formula & space group & experiment & method & result \\
\hline
Ti(AsO4)F & C2/c & - & DFT-r2SCAN & elastic stiffness constant C11 234 GPa; elastic stiffness constant C12 44.1 GPa; elastic stiffness constant C13 75.1 GPa; elastic stiffness constant C22 56.0 GPa; elastic stiffness constant C23 21.0 GPa; elastic stiffness constant C33 162 GPa \\
Ca2IrSn8 & P4/mmm, #123 & - & DFT-r2SCAN & interband part of Im ε(ω) at a photon energy of 0.5 eV 108; interband part of Im ε(ω) at a photon energy of 0.75 eV 101; interband part of Im ε(ω) at a photon energy of 1 eV 78; interband part of Im ε(ω) at a photon energy of 1.25 eV 58; interband part of Im ε(ω) at a photon energy of 1.5 eV 42; interband part of Im ε(ω) at a photon energy of 2 eV 27 \\
Cs2Zr(IO3)6 & R-3, #148 & volume 17.35 Å³/atom (diffraction) & DFT-r2SCAN & volume per atom 17.8 Å3/atom \\
Mn2PS6 & P-31m, #162 & - & r2SCAN+rVV10 & elastic stiffness constant C11 187 GPa; elastic stiffness constant C12 31.5 GPa; elastic stiffness constant C13 12.3 GPa; elastic stiffness constant C33 33.0 GPa; elastic stiffness constant C44 10.5 GPa; elastic stiffness constant C15 4.3 GPa \\
Nd2MgSnO6 & P2_1/c, #14 & - & DFT-r2SCAN & valence-band separation E_v1 − E_v2 0.00 eV \\
Tl2TeS3 & Pnma & - & r2SCAN+rVV10 & elastic stiffness constant C44 3.0 GPa; elastic stiffness constant C55 7.9 GPa; elastic stiffness constant C66 22.5 GPa \\
Na4MgIn3 & P-4m2, #115 & - & DFT-r2SCAN & Na–In nearest-neighbor distance 3.15 Å; shortest Na–Na bond length 3.15 Å; Mg–In nearest-neighbor distance 3.18 Å \\
NbCo4Cu & F-43m, #216 & - & DFT-r2SCAN & bulk modulus K 190 GPa \\